{"compound": "PbLu15W7TcO48", "space_group": "P1", "method": "HSEsol", "volume [Å³/atom]": 11.8}
{"compound": "Ti3P-type Nb3Si", "method": "r²SCAN", "volume [Å³/atom]": 17.0, "observed": "volume = 16.95 Å³/atom (diffraction)"}
{"compound": "ScNi2Si3", "space_group": "I4/mmm", "method": "r²SCAN", "volume [Å³/atom]": 15.5}
{"compound": "La7In3O2", "space_group": "I4/mmm", "method": "r²SCAN", "volume [Å³/atom]": 28.5}